Calculated properties

Q: What does r2SCAN give for Ni2Pd2SiGe3 (Pm, #6) ((2,2) superlattice)?
A: The D(E) averaged from about 0.4 eV below to about 0.4 eV above EF is 0.295 states/eV per atom.

Task: estimate the PET-MAD-S 1.6 (machine-learned potential) result for ScBN2 (P3m1, #156).
Answer: volume 10 A^3/atom

Q: What does r2SCAN give for La2ScAlO6 (P4/mmm, #123) ((1,1) superlattice)?
A: The direction-averaged hole mass mh (harmonic mean) is 0.775 m₀.

Q: What does r2SCAN give for HfZrSn2O8 (P21) (2 + 2 superlattice)?
A: The volume is 12 A^3/atom.

Task: estimate the PBE+D3 result for Al3AsSb2 (P3m1, #156).
Answer: direction-averaged hole mass mh (harmonic mean) 0.183 m₀

Task: estimate the RPBE result for Cd2AsCl (P3m1) (remark: doubtful: it relaxed to a cell whose proportions differ from the given one's by over 8%).
Answer: volume 35 A^3/atom

Task: estimate the PBEsol result for HfWN2 (P-6m2, #187).
Answer: a-axis lattice constant 2.919 Å, c 5.838 Å, density 15.04 g cm⁻³, avg. NN distance rNN 2.191 Å and average distance from Hf to its 6 nearest neighbors 2.313 Å

Task: estimate the PBE result for PtAu (P4/nmm, #129) ((2,2) superlattice).
Answer: direction-averaged Drude plasma frequency 5.582 eV, bare in-plane plasma frequency ωp,ab 6.051 eV, unscreened plasma frequency along c 4.500 eV, direction-averaged resistivity scaling figure of merit (ρ0λ) 8.405 10⁻¹⁶ Ω m², ρλ perpendicular to the c-axis 7.175 10⁻¹⁶ Ω m² and ρλ along the c-axis 12.79 10⁻¹⁶ Ω m²

Task: estimate the r²SCAN+rVV10 result for fcc Rh.
Answer: D(E) averaged from about 0.4 eV below to about 0.4 eV above EF 1.298 states/eV per atom, direction-averaged Drude plasma frequency 10.33 eV and direction-averaged resistivity scaling figure of merit (ρ0λ) 3.235 10⁻¹⁶ Ω m²
As measured, Rh (Fm-3m) has a plasma energy of 4.16 eV (from infrared Drude fit, optical). As measured, Rh (Fm-3m) has a product of resistivity and mean free path of 4.5 10⁻¹⁶ Ω m² (film, by Fuchs' model, Fuchs-Sondheimer fit of resistivity against thickness).

Q: What does PBE give for SrNaInHg (P4/mmm) (2 + 2 superlattice)?
A: The D(E) averaged from about 0.4 eV below to about 0.4 eV above EF is 0.655 states/eV per atom.

Q: What does PBE give for PdIrCo4Pt2 (P2/m, #10) ((1,1) superlattice)?
A: The D(E) averaged from about 0.4 eV below to about 0.4 eV above EF is 1.126 states/eV per atom, the spin polarisation of the electronic states near the Fermi level is -53.77 % and the maximum spin magnetic moment on a single atom is 1.976 μB.

Q: What does r2SCAN give for a two-dimensional (2D) nanosheet of NbS2 (bilayer, 180° twist, S above a hollow site)?
A: The D(E) averaged from about 0.2 eV below to about 0.2 eV above EF is 0.821 states/eV per atom.